{"compound": "Ti₂Ta₂Al₅Ni", "space_group": "No. 99", "method": "PET-OMat-S (machine-learned potential)", "average volume per atom [Å³/atom]": 15.6}
{"compound": "fluorite-type NiSi₂", "method": "optB88-vdW", "average volume per atom [Å³/atom]": 13.6, "measured": "volume 13.17 Å³/atom (diffraction)"}
{"compound": "InGa3N2As2", "space_group": "Pm", "system": "+0.75% biaxial strain in the (001) plane", "method": "GGA-PBEsol", "average volume per atom [Å³/atom]": 17.5}
{"compound": "orthorhombic perovskite KNbO₃", "system": "started as Amm2", "method": "GGA-PBEsol", "average volume per atom [Å³/atom]": 12.8, "measured": "volume 12.94 Å³/atom (diffraction)"}
{"compound": "ordered SnCdSe₁.₅Te₀.₅", "space_group": "No. 47", "system": "+1.5% biaxial strain in the (001) plane", "method": "PET-OMAD-S (machine-learned potential)", "average volume per atom [Å³/atom]": 25.8}
{"compound": "NiCu₅", "space_group": "No. 12", "method": "PET-OMat-S (machine-learned potential)", "average volume per atom [Å³/atom]": 11.6}
{"compound": "Rb₂Ni₃S₄", "space_group": "No. 69", "method": "vdW-DF-cx", "average volume per atom [Å³/atom]": 21.0}
{"compound": "HfSnO₄", "space_group": "No. 115", "method": "GGA-PBE", "average volume per atom [Å³/atom]": 11.6}
{"compound": "cubic SrMoO3", "space_group": "Pm-3m", "method": "CHGNet 0.3.0 (machine-learned potential)", "average volume per atom [Å³/atom]": 13.6}
{"compound": "Pt₂CoPdGe₂Si₂", "space_group": "No. 6", "method": "GGA-PBEsol", "average volume per atom [Å³/atom]": 14.5}
{"compound": "rutile TiO₂", "space_group": "No. 136", "system": "-3% biaxial strain in the (110) plane", "method": "vdW-DF2", "average volume per atom [Å³/atom]": 10.6, "measured": "unstrained TiO2 (P42/mnm): volume 10.39 Å³/atom (300 K, diffraction)"}
{"compound": "zinc-blende AlP", "system": "+0.8% uniaxial strain along [110]", "method": "GGA-PBEsol", "average volume per atom [Å³/atom]": 20.5}
{"compound": "TaSnPt₂Te₈", "space_group": "No. 10", "system": "-0.75% biaxial strain in the (001) plane", "method": "rev-vdW-DF2", "average volume per atom [Å³/atom]": 27.6}
{"compound": "TaMo₃S₈", "space_group": "No. 25", "method": "GFN1-xTB (tight binding)", "remark": "doubtful: it relaxed to a cell whose proportions differ from the given one's by over 8%", "average volume per atom [Å³/atom]": 17.4}
{"compound": "Na₂ZnBr₄", "space_group": "No. 62", "system": "-2.25% biaxial strain in the (001) plane", "method": "r²SCAN", "average volume per atom [Å³/atom]": 28.6, "measured": "unstrained Na2ZnBr4 (Pnma): volume 29.81 Å³/atom (diffraction)"}
{"compound": "ordered Al₀.₇₅Ga₀.₂₅P", "space_group": "No. 215", "system": "-0.8% biaxial strain in the (111) plane", "method": "GFN1-xTB (tight binding)", "average volume per atom [Å³/atom]": 21.4}
{"compound": "AlB₅P₆", "space_group": "No. 8", "method": "PET-OMAD-S (machine-learned potential)", "average volume per atom [Å³/atom]": 12.8}
{"compound": "NiCu", "space_group": "P-6m2", "method": "EAM (force field)", "average volume per atom [Å³/atom]": 11.5}
{"compound": "monoclinic HfO2", "space_group": "P21/c", "method": "vdW-DF-C09", "average volume per atom [Å³/atom]": 11.4, "measured": "volume 11.53 Å³/atom (diffraction)"}
{"compound": "ZrNbMo₂", "space_group": "No. 10", "method": "PET-MAD-S 1.6 (machine-learned potential)", "average volume per atom [Å³/atom]": 17.7}
{"compound": "ScAu₂", "space_group": "No. 139", "method": "revPBE", "average volume per atom [Å³/atom]": 18.9}
{"compound": "ordered Sn₀.₂₅Si₀.₂₅Ge₀.₅O₂", "space_group": "No. 12", "system": "C2/m order with 67% unlike pairs", "method": "r²SCAN", "average volume per atom [Å³/atom]": 9.6}
{"compound": "MnFe₂Ni₉", "space_group": "No. 164", "system": "-3% biaxial strain in the (0001) plane", "method": "SevenNet-l3i5 (machine-learned potential)", "average volume per atom [Å³/atom]": 10.6}
{"compound": "CoNi", "space_group": "No. 221", "method": "EAM (force field)", "average volume per atom [Å³/atom]": 11.1}
{"compound": "InGa₂N₃", "space_group": "No. 119", "method": "r²SCAN", "average volume per atom [Å³/atom]": 12.7}
{"compound": "Mg₃CdZn₂O₆", "space_group": "No. 8", "system": "-2% biaxial strain in the (001) plane", "method": "GGA-PBE", "average volume per atom [Å³/atom]": 12.7}
{"compound": "SiC", "space_group": "No. 194", "method": "CHGNet 0.3.0 (machine-learned potential)", "average volume per atom [Å³/atom]": 8.4, "measured": "SiC (24-layer polytype, R3m): volume 10.37 Å³/atom (diffraction)"}
{"compound": "SnCSi₆", "space_group": "No. 111", "system": "-1% biaxial strain in the (001) plane", "method": "GFN1-xTB (tight binding)", "average volume per atom [Å³/atom]": 19.6}
{"compound": "Ba₃Al₂Si₂", "space_group": "No. 71", "system": "+3% biaxial strain in the (010) plane", "method": "PET-OMAD-S (machine-learned potential)", "average volume per atom [Å³/atom]": 31.3, "measured": "unstrained Ba3Al2Si2 (Immm): volume 29.86 Å³/atom (diffraction)"}
{"compound": "Hf₂MoMnAl₂", "space_group": "No. 38", "method": "PET-OMat-S (machine-learned potential)", "average volume per atom [Å³/atom]": 16.7}
{"compound": "Pb₂ZrSnO₆", "space_group": "No. 25", "method": "r²SCAN", "average volume per atom [Å³/atom]": 14.2}
{"compound": "SnO₂", "space_group": "No. 12", "method": "rigid-ion Morse (force field)", "average volume per atom [Å³/atom]": 13.9, "measured": "SnO2 (P42/mnm): volume 11.91 Å³/atom (diffraction)"}